Task: estimate the PBE+D3(BJ) result for AlB3Sb4 [P-6m2, #187] (remark: doubtful).
Answer: density of states within about 0.2 eV of the Fermi energy 0.086 states/eV per atom

Task: estimate the DFT (LDA) result for SnMg6Sb [Amm2, #38] (remark: doubtful).
Answer: density of states within about 0.2 eV of the Fermi energy 0.395 states/eV per atom

Task: estimate the DFT (PBEsol) result for Fe3Co2O5 [R-3m].
Answer: density of states within about 0.2 eV of the Fermi energy 0.861 states/eV per atom and maximum local spin moment 3.488 μB

Q: What does DFT (LDA) give for fluorite-type cobalt disilicide ([111] axis strained uniaxially by -0.5%)?
A: The density of states within about 0.2 eV of the Fermi energy is 0.332 states/eV per atom, the ⟨vF⟩ is 7.691 10⁵ m/s, the strain energy is 0.262 meV atom⁻¹ and the tension-positive uniaxial stress is -1.402 GPa.

Q: What does DFT (PBEsol) give for carborundum [P-6m2, #187]?
A: The density of states within about 0.2 eV of the Fermi energy is 0.281 states/eV per atom and the ⟨vF⟩ is 10.87 10⁵ m/s.

Q: What does DFT (PBEsol) give for Ga2AlLi2As [P3m1, #156] (+3% biaxial strain in (10-10), no Poisson relaxation)?
A: The density of states within about 0.2 eV of the Fermi energy is 0.215 states/eV per atom and the half-trace of the in-plane stress tensor (compression negative) is 3.163 GPa.

Q: What does DFT (r2SCAN) give for B2 iron rhodium (-4.5% biaxial strain in (001), no Poisson relaxation)?
A: The density of states within about 0.2 eV of the Fermi energy is 0.723 states/eV per atom, the ⟨vF⟩ is 3.704 10⁵ m/s, the spin polarisation near the Fermi level is -78.35 %, the maximum local spin moment is 3.295 μB, the strain energy is 93.28 meV atom⁻¹ and the half-trace of the in-plane stress tensor (compression negative) is -27.54 GPa.
Experimentally, unstrained FeRh (CsCl type, Pm-3m) has an ordered moment of 3.3 μB (for Fe, antiferromagnetic state, low temperature, near-equiatomic).

Q: What does DFT (PBEsol) give for Mn2PBr [R3m, #160] (remark: doubtful)?
A: The density of states within about 0.2 eV of the Fermi energy is 0.498 states/eV per atom and the spin polarisation near the Fermi level is -27.92 %.

Task: estimate the DFT (PBE) result for Au5Pt3 [P4mm, #99] (with the lattice vectors of Ni3Au5).
Answer: density of states within about 0.2 eV of the Fermi energy 0.638 states/eV per atom

Q: What does DFT (PBE) give for omega-phase zirconium?
A: The density of states within about 0.2 eV of the Fermi energy is 0.971 states/eV per atom, the ⟨vF⟩ is 3.173 10⁵ m/s, the GH is 44.79 GPa, the VRH Young's modulus is 116.2 GPa, the elastic tensor component C11 is 164.8 GPa and the elastic tensor component C12 is 72.11 GPa.
When it is measured, the shear modulus is 45.1 GPa (ultrasonic interferometry at 6.9-10.9 GPa) and the Young's modulus is 118.3 GPa (ultrasonic velocities).

Task: estimate the revTPSS result for Ga2Au2ZrSr [Imm2, #44] (at 0.5 GPa).
Answer: density of states within about 0.2 eV of the Fermi energy 0.605 states/eV per atom

Q: What does DFT (LDA) give for gamma-Nb4N3 (biaxial ε∥ = -0.8%, (001) plane)?
A: The density of states within about 0.2 eV of the Fermi energy is 0.379 states/eV per atom, the strain energy is 3.898 meV atom⁻¹ and the half-trace of the in-plane stress tensor (compression negative) is -6.507 GPa.

Q: What does DFT (LDA) give for copper dichloride [Fm-3m, #225]?
A: The density of states within about 0.2 eV of the Fermi energy is 1.321 states/eV per atom and the ⟨vF⟩ is 2.130 10⁵ m/s.

Task: estimate the LAK result for tetragonal tungsten silicide [I4/mmm, #139] ([110] axis strained uniaxially by +1.2%).
Answer: density of states within about 0.2 eV of the Fermi energy 0.065 states/eV per atom

Q: What does revPBE+D3(BJ) give for La2Au2GeIn [P3m1, #156] ([1-100] axis strained uniaxially by +2%)?
A: The density of states within about 0.2 eV of the Fermi energy is 0.615 states/eV per atom.

Task: estimate the DFT (PBEsol) result for titanium(IV) carbide [Fm-3m, #225] (with the lattice vectors of HfC).
Answer: density of states within about 0.2 eV of the Fermi energy 0.177 states/eV per atom and ⟨vF⟩ 5.293 10⁵ m/s

Task: estimate the DFT (PBEsol) result for WNbC [P3m1, #156] ([11-20] axis strained uniaxially by +0.5%).
Answer: density of states within about 0.2 eV of the Fermi energy 0.356 states/eV per atom, ⟨vF⟩ 6.337 10⁵ m/s, strain energy 0.396 meV atom⁻¹ and tension-positive uniaxial stress 2.153 GPa

Task: estimate the DFT (LDA) result for VMnN2Br2 [P-6m2, #187] (biaxial ε∥ = +0.75%, (0001) plane).
Answer: density of states within about 0.2 eV of the Fermi energy 0.522 states/eV per atom, spin polarisation near the Fermi level 21.94 % and maximum local spin moment 4.117 μB

Task: estimate the DFT (LDA) result for alpha-nickel sulphide [P63/mmc, #194] (+1.5% axial strain along [1-100] at fixed cross-section).
Answer: density of states within about 0.2 eV of the Fermi energy 0.617 states/eV per atom, ⟨vF⟩ 3.543 10⁵ m/s, strain energy 2.085 meV atom⁻¹ and tension-positive uniaxial stress 3.203 GPa

Q: What does PW91 give for TiK2TeO6 [Amm2, #38]?
A: The density of states within about 0.2 eV of the Fermi energy is 0.100 states/eV per atom.

Q: What does DFT (r2SCAN) give for trivanadium silicide [P63/mmc, #194]?
A: The density of states within about 0.2 eV of the Fermi energy is 0.804 states/eV per atom, the spin polarisation near the Fermi level is -21.89 % and the maximum local spin moment is 0.322 μB.

Q: What does DFT (PBE) give for AlNi2Ag [P3m1, #156] (biaxial ε∥ = -1.2%, (10-10) plane)?
A: The density of states within about 0.2 eV of the Fermi energy is 0.956 states/eV per atom, the ⟨vF⟩ is 2.539 10⁵ m/s, the spin polarisation near the Fermi level is -35.29 %, the maximum local spin moment is 0.334 μB, the strain energy is 2.674 meV atom⁻¹ and the half-trace of the in-plane stress tensor (compression negative) is -2.555 GPa.

Q: What does r²SCAN+SOC give for Ge3Sn [P3m1]?
A: The density of states within about 0.2 eV of the Fermi energy is 0.048 states/eV per atom.

Task: estimate the DFT (LDA) result for hcp Ag [P63/mmc].
Answer: density of states within about 0.2 eV of the Fermi energy 0.286 states/eV per atom and ⟨vF⟩ 12.88 10⁵ m/s